Simulation summary

Measurements on ZnS (P63mc) find a = 3.823, c = 6.261 Å (diffraction).
Q: What does PBEsol give for wurtzite ZnS?
A: The unit-cell parameter a is 3.781 Å and the length of lattice vector c is 6.206 Å.

Task: estimate the PBE+D3(BJ) result for SnCuO2 in #99.
Answer: unit-cell parameter a 3.845 Å and length of lattice vector c 4.137 Å

Task: estimate the PBE+D3(BJ) result for phosphorus replacing selenium (site 2 of 3) in Tl2Ga2SSe3 in #156 (16.7% P).
Answer: unit-cell parameter a 3.915 Å, length of lattice vector c 15.90 Å, average of the 3 shortest interatomic distances from the doping site 2.332 Å and relative change in mean atomic volume -1.662 %

Q: What does r2SCAN give for CGe4Si7 in #8?
A: The unit-cell parameter a is 14.05 Å, the b lattice parameter is 3.750 Å and the length of lattice vector c is 9.039 Å.